Calculated properties

Ti6AlSiC4 (P-6m2)
functional: vdW-DF2
average volume per atom: 13.0 Å^3/atom

CaRhP (#187)
functional: OFR2
average volume per atom: 19.2 Å^3/atom

Ti4AuSnC2 (#187), with the lattice vectors of V4AuSnC2
functional: r2SCAN
phonon-limited basal-plane resistivity at 300 K: 33.67 uOhm cm
phonon-limited electrical resistivity ρc at 300 K: 59.05 uOhm cm
average distance an electron travels between collisions at 300 K: 4.901 nm

ordered Si0.125Ge0.875 (#115)
functional: Tersoff (force field)
remark: without LO-TO splitting
maximum zone-center phonon frequency (no LO-TO splitting): 433 1/cm

ilmenite-type MgGeO3
functional: PBEsol
lattice constant a: 4.962 angstrom
unit-cell parameter c: 13.76 angstrom
D_calc: 4.923 g/cm3
average nearest-neighbor distance ⟨dNN⟩: 1.902 angstrom
mean separation ⟨d⟩ between germanium and its 6 closest neighbors: 1.916 angstrom
observed: a = 4.936, c = 13.76 Å (ilmenite, high-pressure form), density = 4.97 g/cm³ (ilmenite)

SrAg5 (#216), external pressure of 0.5 GPa
functional: PET-OMat-S (machine-learned potential)
minimum optical phonon frequency ω_min at the Γ point (imaginary modes negative): 46.53 1/cm

CuMn2As2O8 (P-1)
functional: r2SCAN
remark: without LO-TO splitting
maximum zone-center phonon frequency (no LO-TO splitting): 852 1/cm

ordered CdPbSe0.5S1.5 (#5), with the lattice vectors of Cd2Hg2SeS3
functional: HSE06
calculated bandgap: 1.17 eV

Ag2CdSnTe4 (#121)
functional: PET-OMat-S (machine-learned potential)
formation energy per atom: -0.24 eV atom⁻¹

V3Ru (#63), with the lattice vectors of Ti3Ru
functional: r2SCAN
electron-phonon mass enhancement parameter λ: 0.328
average distance an electron travels between collisions at 300 K: 7.037 nm

Ba2InAsO6 (#225)
functional: LDA
average volume per atom: 12.8 Å^3/atom

ordered Mg0.25Cd0.75Se0.25Te0.75 (#25)
functional: MS-PBEl
formation energy per atom: -0.63 eV atom⁻¹

rhombohedral V2O3
functional: r2SCAN
remark: doubtful
average volume per atom: 10.0 Å^3/atom
observed: volume = 9.91 Å³/atom (diffraction)

Ba2AgCuS4 (P4/mmm)
functional: PBEsol
remark: without LO-TO splitting
maximum zone-center phonon frequency (no LO-TO splitting): 302 1/cm

Ba2AuAs (#225)
functional: PBEsol
average volume per atom: 30.1 Å^3/atom

RuCuAl (P-3m1)
functional: SevenNet-0 (machine-learned potential)
formation energy per atom: -0.28 eV atom⁻¹

SrAgP (#187), with the lattice vectors of SrPdP
functional: mBEEF
density of electronic states g(E) within roughly 0.2 eV on either side of the Fermi level: 0.300 states/eV per atom
average electron speed at the Fermi level: 3.879 10⁵ m/s

LaPdSi (P-6m2), -1.2% uniaxial strain along [1-100]
functional: PET-MAD-S 1.6 (machine-learned potential)
average volume per atom: 22.2 Å^3/atom

BaPbTi2O6 (#99)
functional: HSE06
calculated direct gap Eg,dir: 3.929 eV

Ta2GeB (#194)
functional: HSE06
minimum optical phonon frequency ω_min at the Γ point (imaginary modes negative): 80.93 1/cm

Ca2Cu2SiGe (P-6m2)
functional: PET-OMAD-S (machine-learned potential)
C44: 31.84 GPa
ν_VRH: 0.304
polycrystalline longitudinal elastic wave velocity vl: 4.771 km s⁻¹
vt (polycrystal): 2.530 km s⁻¹
elastic Debye temperature θD: 311.2 K

NiZrO3 (#148), +1.5% isotropic strain within the (10-10) plane
functional: rigid-ion Morse (force field)
remark: without LO-TO splitting
maximum zone-center phonon frequency (no LO-TO splitting): 773 1/cm

MgZn3Hg2S5Se (#8)
functional: r2SCAN
average volume per atom: 22.6 Å^3/atom

CaPb2Br6 (#166)
functional: rVV10
compression modulus: 18 GPa